{"compound": "thortveitite-type indium pyrosilicate", "method": "DFT (r2SCAN)", "V/N [Å3/atom]": 12.0, "lab value": "volume 11.89 Å³/atom (300 K, diffraction)"}
{"compound": "Ta4CP2N", "space_group": "P-3m1", "method": "DFT (r2SCAN)", "V/N [Å3/atom]": 13.4}
{"compound": "AgSbO3", "space_group": "C2/m", "method": "DFT (r2SCAN)", "V/N [Å3/atom]": 14.1, "lab value": "AgSbO3 (Fd-3m): volume 13.44 Å³/atom (298 K, diffraction)"}
{"compound": "Mg2SiO4", "space_group": "Fd-3m", "method": "SCAN+rVV10", "V/N [Å3/atom]": 9.2, "lab value": "volume 9.36 Å³/atom (diffraction)"}
{"compound": "In2Ga3BAs6", "space_group": "Pmm2", "method": "PBE0+SOC", "V/N [Å3/atom]": 22.9}
{"compound": "MnCo2Pd", "space_group": "P4mm", "system": "external pressure of 6 GPa", "method": "DFT (PBEsol)", "V/N [Å3/atom]": 11.9}
{"compound": "HfRhCuSi2", "space_group": "F222", "method": "PET-MAD-S 1.6 (machine-learned potential)", "V/N [Å3/atom]": 14.4}
{"compound": "GaSe2", "space_group": "P-1", "method": "rVV10", "V/N [Å3/atom]": 26.4}
{"compound": "ordered Ta0.75Nb0.25Ru", "space_group": "Imm2", "method": "DFT (r2SCAN)", "V/N [Å3/atom]": 15.7}
{"compound": "Sn9Si", "space_group": "R3m", "system": "+1% biaxial strain in the (0001) plane", "method": "hybrid DFT (HSE06)", "V/N [Å3/atom]": 34.1}
{"compound": "Mg2SiGe2", "space_group": "Cm", "method": "PET-OMat-S (machine-learned potential)", "remark": "doubtful: it relaxed to a cell whose proportions differ from the given one's by over 8%", "V/N [Å3/atom]": 21.5}
{"compound": "Pt6MgAl", "space_group": "Fm-3m", "method": "mBEEF", "V/N [Å3/atom]": 14.3}